Simulation summary

hexagonal GeIr₃Pd₃Si₂ [P-6] / PBEsol / calculated energy gap: 0.00 eV
rhombohedral ordered Ga₁.₅Al₀.₅O₃ [R3], -1% equibiaxial strain in (0001) / SCAN / calculated energy gap: 3.77 eV; vs experiment: Ga1.5Al0.5O3 (alloy, monoclinic beta, C2/m): band gap 5.15 eV (film, XPS energy loss onset)